Calculated properties

Formula & Symmetry & Case & Functional & Remark & Result & observed \\
\hline
Ag3PS4 & I-42m & - & PET-OMat-S (machine-learned potential) & - & lowest q = 0 optical phonon frequency ν$_{opt}$ (minus sign if imaginary) 25.89 cm-1 & - \\
TiPtGa & P63/mmc & - & MACE-MPA-0 (machine-learned potential) & - & C$_{44}$ 34.51 GPa; Poisson's ratio ν$_H$ in the Hill approximation 0.351; longitudinal acoustic velocity (polycrystalline average) 4.490 km/s; transverse elastic wave velocity in the polycrystal 2.150 km/s; Debye temperature derived from elastic moduli 289.9 K & - \\
TaNbMn$_2$Ni$_4$ & P4/mmm, No. 123 & uniaxial strain ε = +0.5% along [001] & GGA-PBEsol & - & D(E) averaged from about 0.2 eV below to about 0.2 eV above E$_F$ 0.694 states/eV per atom; spin polarization ratio near the Fermi energy -29.78 %; maximum site-projected spin moment 2.091 Bohr magnetons; strain energy per atom 0.169 meV atom⁻¹; uniaxial stress (tension positive) 1.246 GPa & - \\
γ-TaNO & - & - & revTPSS & - & calculated direct gap E$_g$,dir 2.495 eV & smallest direct gap = 2.59 eV (powder, optical) \\
sulvanite NbCu$_3$Te$_4$ & - & - & GGA-PBEsol & - & mean atomic volume 25.2 Å³ per atom & - \\
Mg$_4$Cd$_2$STe$_5$ & P3m1, No. 156 & - & HSE & - & E$_f$ -0.81 eV atom⁻¹ & - \\
PbH3Cl & Cmc21 & at 1 GPa & rev-vdW-DF2 & - & mean atomic volume 16.6 Å³ per atom & - \\
AgHg$_2$InSe$_2$S$_2$ & Pc, No. 7 & - & GGA-PBEsol & - & mean atomic volume 26.3 Å³ per atom & - \\
CrCu3 & Pm-3m & - & PET-OMat-S (machine-learned potential) & not the ground state & longitudinal acoustic velocity (polycrystalline average) 4.460 km/s; transverse elastic wave velocity in the polycrystal 2.197 km/s; Debye temperature derived from elastic moduli 314.7 K & - \\
Be2Cd2Se3Te & C2 & - & GGA-PBEsol & - & transverse elastic wave velocity in the polycrystal 2.234 km/s; Debye temperature derived from elastic moduli 261.1 K & - \\
MgCd6Te7 & R3m & - & r²SCAN & - & hole conductivity effective mass (directional harmonic mean) 0.268 mₑ & - \\
Hf$_3$In$_2$ & R$\bar{3}$m, No. 166 & at 0.5 GPa & GGA-PBEsol & - & mean atomic volume 21.0 Å³ per atom & - \\
ZrCoCu$_4$ & F$\bar{4}$3m, No. 216 & - & EAM (force field) & without LO-TO splitting & highest optical phonon frequency at Γ 407 cm-1 & - \\
Ba2Au3P3 & Immm & - & r²SCAN & - & mean atomic volume 23.0 Å³ per atom & - \\
YCuS$_2$ & C2/m, No. 12 & using the YCuSe$_2$ cell parameters & HSE & doubtful & hole conductivity effective mass (directional harmonic mean) 0.802 mₑ & - \\
Sb$_2$O$_3$ & C2/m, No. 12 & - & HSE06+D3 & - & mean atomic volume 15.8 Å³ per atom & Sb2O3 (Fd-3m): volume = 17.34 Å³/atom (diffraction) \\
BaCuSi$_2$ & Cmcm, No. 63 & - & GGA-PBEsol & without LO-TO splitting & highest optical phonon frequency at Γ 348 cm-1 & - \\
Sc$_3$GaAl$_2$N$_6$ & Cm, No. 8 & uniaxial strain ε = -1.6% along [001] & SCAN & - & calculated electronic band gap 2.63 eV & - \\
NbCrN & P4/nmm & +1% uniaxial strain along [110] & r²SCAN & - & ⟨ε$_⊥$⟩ -0.186 % & - \\
TaRuP & Pnma & - & BEEF-vdW & doubtful: it includes the strain energy of another functional's geometry & E$_f$ -0.76 eV atom⁻¹ & - \\
Sc$_2$CoAs & Amm2, No. 38 & -2.4% (010) biaxial strain & GGA-PBEsol & - & mean atomic volume 16.5 Å³ per atom & - \\
ZnAc2O4 & I4/mmm & +1% biaxial strain in the (001) plane, other dimensions held & r²SCAN & - & m$_e$* 0.50 mₑ & - \\
γ-TiAl & - & - & r²SCAN+rVV10 & - & mean atomic volume 16.0 Å³ per atom & - \\
VW4Ge3 & I4/mcm & - & v2-sregTM & doubtful: the average over energy may be far from the value at the Fermi level itself, and can even change the other way & D(E) averaged from about 0.4 eV below to about 0.4 eV above E$_F$ 0.528 states/eV per atom & - \\